First-principles data

Si₂P₂O (Cmc2₁, #36), (0 1 0) surface plane, film thickness 6.4 Å by DFT (LDA) -> calculated band gap 1.04 eV
indium(I) chloride (InCl), (001) surface slab, thickness: approx. 9 Å by DFT-r2SCAN -> electron affinity 3.32 eV
TiMo (Cmmm, #65), (0 1 0) surface plane, film thickness 11.5 Å by DFT (LDA) -> work function 4.88 eV
NiAs-type molybdenum mononitride (P6₃/mmc, #194), (101̄0) surface plane, film thickness 10.0 Å by DFT-PBE -> work function 4.11 eV [experiment: MoN (phase not stated): work function 5.33 eV (capacitor top electrode material)]
2H epsilon-gallium selenide, isolated sheet, 2L by PET-OMat-S+D3(BJ) (machine-learned potential) -> cleavage energy 0.31 J/m²
orthorhombic antiperovskite Ca₃NAs, (0 0 1) surface plane, film thickness 13.3 Å by PBEsol+D3 -> ionization potential 1.21 eV
Pd6ZnPb (P4/mmm), neutral Zn-on-Pd antisite (site 2 of 2), 32-atom cell, from the pure elements by DFT-r2SCAN -> formation energy -0.83 eV
MgZn₄Te₅ (R3m, #160), (112̄0) surface plane, film thickness 4.3 Å by PET-OMat-S (machine-learned potential) -> surface energy 0.20 J/m²
NbPt₂ (Immm, #71), (0 1 0) surface plane, film thickness 4.0 Å by DFT-PBEsol -> calculated band gap 0.00 eV
InAlNSb (P3m1, #156), (112̄0) surface plane, film thickness 5.8 Å by DFT-r2SCAN (remark: doubtful: the gap is so narrow that the bands may be crossed or inverted) -> calculated band gap 0.12 eV
ScTaGaAl (Pmm2, #25), (1 1 0) surface plane, film thickness 9.4 Å by DFT-PBE -> work function 4.30 eV
MoSiC₂ (R3m, #160), (112̄0) surface plane, film thickness 9.3 Å by DFT-PBE -> surface energy 1.81 J/m²
GdPt₃, (111) surface slab, thickness ≈ 9 Å, La substituted for the outermost Gd by DFT-r2SCAN -> density of states within about 0.2 eV of the Fermi level 0.828 states/eV per atom, spin polarisation near the Fermi level 3.21 %, largest spin moment on one atom 6.992 μB
1T-hafnium diselenide (P3̄m1, #164), isolated sheet, 2L by PBE0@PBE -> electron affinity 4.40 eV
Ga₄AlP₅ (Imm2, #44), (1 0 0) surface plane, film thickness 5.8 Å by PBE0@PBE -> calculated smallest direct gap 2.075 eV
Pb₅S₃Se₂ (R3̄m, #166), (112̄0) surface plane, film thickness 8.5 Å by PET-OMAD-S (machine-learned potential) -> surface energy 0.34 J/m²
Bi₃SbTe₆ (Pm, #6), isolated sheet, 2L by PBE+D3(BJ) -> cleavage energy 0.46 J/m²
W₃Ge₂Si₄ (C2/m, #12) by SCAN (remark: doubtful: it includes the strain energy of another functional's geometry) -> formation energy -0.14 eV per atom
silicon-I, (0 0 1) surface plane, slab thickness 17.8 Å, H-passivated by HSEsol -> calculated smallest direct gap 1.482 eV [experiment: bulk Si (Fd-3m): smallest direct gap 3.5 eV (single crystal, approximate)]
copper diselenide (CuSe₂) (Pnnm, #58), (0 1 0) surface plane, film thickness 12.5 Å by DFT-PBE -> mean distance to the nearest neighbour 2.442 Å, distance between the film's outermost nuclei 11.18 Å, shortest distance between two atoms 2.405 Å
Ba₇Ga₄As₉ (Pmmn, #59) by DFT-r2SCAN -> density of states within about 0.4 eV of the Fermi level 0.061 states/eV per atom
AgCu₂AuSn₂ (I4mm, #107), (1 0 0) surface plane, film thickness 8.2 Å by PBE+D3(BJ) -> work function 4.26 eV
La₄BiSb (I4mm, #107), (1 0 0) surface plane, film thickness 9.4 Å by DFT-PBE -> calculated band gap 0.00 eV
α-quartz SiO2 (P3221) by DFT (LDA) -> volume 11.4 Å³ per atom [experiment: volume 12.56 Å³/atom (298 K, diffraction)]